Computed values

FeCo2Ni in P4/mmm was studied in EAM (force field), where its Hill-averaged shear modulus GH equals 57.16 GPa, its VRH-averaged elastic modulus E equals 153.4 GPa, its elastic stiffness constant C11 equals 192.1 GPa, its elastic stiffness constant C12 equals 145.0 GPa, its elastic stiffness constant C13 equals 146.8 GPa and its elastic stiffness constant C33 equals 190.2 GPa.
Within PBE+D3, the (11-20) face of MgGeN2 (magnesium germanium nitride) in P3m1 (8.0 Å thick film) (remark: doubtful: it includes the strain energy of another functional's geometry) is found to have an E_surf of 1.46 J/m^2.
Within HSE06, Cd6SSe4Te in Cm is found to have a calculated VBM–CBM gap of 1.32 eV.
Within PET-OMat-S (machine-learned potential), the (010) surface of CoAuInBi in Pmn21 (7.1 Å film) is found to have an E_surf of 0.64 J/m^2.
GeN4Si2 in I-42d was studied in PBE, where its calculated width of the largest electronic gap close to EF equals 3.344 eV and its calculated energy of the lowest unoccupied state relative to the highest occupied state equals 3.344 eV.
In experiments on Cd (phase not stated), the mean surface energy is 0.67 J/m² (573 K). Within PET-MAD-S 1.6 (machine-learned potential), the (10-11) face of hcp cadmium in P63/mmc (9.5 Å thick film) (remark: doubtful: the cells may differ in a second way, such as a distortion that only some of them made, so their differences needn't come from the stated change) is found to have an E_surf of 0.52 J/m^2.
Within PBE+D3, the (100) face of BaS3Se in P21/m (16.3 Å thick film) is found to have an ionisation energy of 4.78 eV.
Within PBE, the (001) surface of diamond cubic Si in Fd-3m (15.0 Å film, hydrogen-capped) is found to have an ionisation energy of 4.92 eV.
Within PBE, the (100) face of Ge2PdRu in P21 (14.7 Å thick film) is found to have an avg. NN distance rNN of 2.525 Å, a height difference between the highest and lowest nuclei in the film of 12.93 Å and a shortest nearest-neighbor distance of 2.490 Å.
Within PBEsol, LaYAl2O6 in R32 (remark: doubtful: the cell and its end members may not have kept one structure) is found to have an E_mix (ref. LaAlO3 and YAlO3, both R-3c) of 17.21 meV/atom.
Al replacing Hg in Cd2HgSSe2 in Imm2 (substitution level 1/5) was studied in PBEsol, where its cell length a equals 4.234 Å, its unit-cell parameter b equals 4.282 Å, its c equals 17.82 Å, its mean distance between the dopant and its 4 nearest neighbours equals 2.359 Å and its relative change in volume per atom equals -0.908 %.
Within PBEsol, a freestanding sheet of Pb3Se4Sn (remark: doubtful) is found to have an ionisation energy of 4.36 eV.
Experimentally, Li3Sb (P63/mmc) has a volume of 19.88 Å³/atom (diffraction). hexagonal Li3Sb in P63/mmc was studied in PBEsol, where its V/N equals 19.4 Å³ per atom.
ordered MgSn0.5Si0.5N2 in Pc was studied in PBEsol, where its calculated VBM–CBM gap equals 2.29 eV.
Within optB88-vdW, CdN2RbY in P222 is found to have a CBM effective mass of 0.31 m0.
Experimentally, Sr2N (R-3m) has a = 3.857, c = 20.696 Å (anti-CdCl2 type, neutron powder diffraction) and a density of 3.547 g/cm³ (X-ray). Within PBEsol, Sr2N (strontium subnitride) in R-3m is found to have a cell length a of 3.798 Å, a c of 20.66 Å, a density of 3.652 g/cm3, an avg. NN distance rNN of 2.582 Å and a shortest nearest-neighbor distance of 2.582 Å.
The neutral Si vacancy in ordered Ge0.5SiSn0.5C in I-4m2 (30-atom simulation cell, with respect to the elemental phases) was studied in MACE-MPA-0 (machine-learned potential) (remark: doubtful: it relaxed to a cell whose proportions differ from the given one's by over 8%), where its formation enthalpy equals 1.44 eV.
Al substituting for Ti in a sheet of TiS2 (8.33% Al) was studied in GFN1-xTB (tight binding), where its DOS near EF (about ±0.4 eV) equals 0.473 states/eV per atom.
In replacing Al in C15 Al2Ca in Fd-3m (substitution level 1/16) was studied in LDA (remark: doubtful: it includes the strain energy of another functional's geometry), where its substitution energy equals -0.06 eV.
Within r2SCAN, CdGaInSe4 in I-4 is found to have a formation energy per atom of -0.74 eV/atom.
Within PBE+D3, ordered InGaSb0.75As0.25Bi in R3m (remark: doubtful: it includes the strain energy of another functional's geometry) is found to have a formation energy per atom of 0.00 eV/atom.
Within PET-OMAD-S+D3(BJ) (machine-learned potential), Bi3S6Sb in Cm (remark: doubtful: the cell and its end members may not have kept one structure) is found to have an E_mix (ref. Sb2S3 and Bi2S3, both C2/m) of 8.879 meV/atom.
The (010) face of ordered Hf0.5Ti1.5N in Amm2 (7.0 Å thick film) was studied in PBE, where its WF equals 3.35 eV.
Within rSCAN, a slab model of the (10-10) surface of GaP (gallium phosphide) (~10 Å thick) is found to have a CBM depth below vacuum of 3.88 eV.
Within MS2, the neutral Pb vacancy in tetragonal lead titanate in P4mm (30-atom simulation cell, with respect to the elemental phases) (remark: doubtful: it includes the strain energy of another functional's geometry) is found to have a formation enthalpy of 4.02 eV.
Se replacing P in Al3PSb2 in I-4m2 (substitution level 1/5) was studied in SCAN (remark: doubtful: it includes the strain energy of another functional's geometry), where its substitution energy equals 0.56 eV.
The (11-20) face of CoMnN2 in R3m (7.4 Å thick film) was studied in PBEsol (remark: doubtful), where its avg. NN distance rNN equals 1.758 Å, its height difference between the highest and lowest nuclei in the film equals 6.197 Å and its shortest nearest-neighbor distance equals 1.678 Å.
A neutral Ge vacancy (8-fold site) in HfGe2 in Cmcm (30-atom cell, Ge-rich) was studied in MACE-MPA-0 (machine-learned potential), where its formation enthalpy equals 1.13 eV.
Measurements on ZnS (F-43m) find a volume of 19.84 Å³/atom (diffraction). Within PBEsol+D3(BJ), zinc-blende ZnS in F-43m is found to have a V/N of 18.7 Å³ per atom.
Experiment gives BaS (halite type, Fm-3m) a density of 4.38 g/cm³. Within r2SCAN, BaS (barium sulfide) in P63/mmc is found to have a cell length a of 4.439 Å, a c of 7.787 Å, a density of 4.233 g/cm3, an avg. NN distance rNN of 3.219 Å and a shortest nearest-neighbor distance of 3.219 Å.
In experiments on BP (F-43m), the smallest direct gap is 4.25 eV (film, photo- and electroreflectance). Within LAK, the (11-20) face of wurtzite boron phosphide (8.0 Å thick film) is found to have a calculated direct gap Eg,dir of 2.034 eV.
When Nb2O5 (phase not stated) is measured, the electron affinity is 4.33 eV. Within HSE06@PBE, the (100) face of R-niobium pentoxide (12.9 Å thick film) is found to have a CBM depth below vacuum of 3.57 eV.